Simulation summary

At the r2SCAN meta-GGA level, InSe [Pnnm] (remark: doubtful: two programs disagree under PBEsol) shows a linear CTE α_avg (300 K) of 5.735 ppm/K. As measured, InSe (phase not stated) has a linear thermal expansion coefficient of 16 10⁻⁶/K (in the basal plane, 300 K).
According to r2SCAN meta-GGA, cubic perovskite BaZrO₃ ([001] axis strained uniaxially by -2%) (remark: without LO-TO splitting) has a highest phonon wavenumber at q = 0 (without LO–TO splitting) of 551 1/cm. Experimentally, unstrained BaZrO3 (cubic perovskite, Pm-3m) has a highest zone-centre phonon of 516 cm⁻¹ (single crystal, infrared reflectivity with Kramers-Kronig analysis).
At the optPBE-vdW level, AgBi3S6 [P-1] (+1.6% uniaxial strain along [010], other dimensions held) shows an elastic strain energy of 1.818 meV/atom and a σ_uniaxial (tensile > 0) of 1.515 GPa.
According to r2SCAN meta-GGA, Ag₂CdGeS₄ [No. 121] ([100] axis strained uniaxially by +1%) has an elastic strain energy of 0.205 meV/atom and a σ_uniaxial (tensile > 0) of 0.289 GPa.
At the DFT (PBEsol) level, Ca₃SnF₂ [No. 63] (remark: doubtful) shows an ε(0) of 24.5.
At the rVV10 level, TiTe₃ [No. 11] (at 2 gigapascals) shows a calculated energy gap of 0.00 eV.
According to PET-OMat-S (machine-learned potential), In₃Ga₃P₄Sb₂ [No. 156] (strained +4.5% in shear between [112̄0] and [11̄00]) has a minimum optical phonon frequency ω_min at the Γ point (imaginary modes negative) of 26.76 1/cm.
According to GLLB-SC, SrS2 [I4/mcm] has a calculated E_g^dir of 3.417 eV.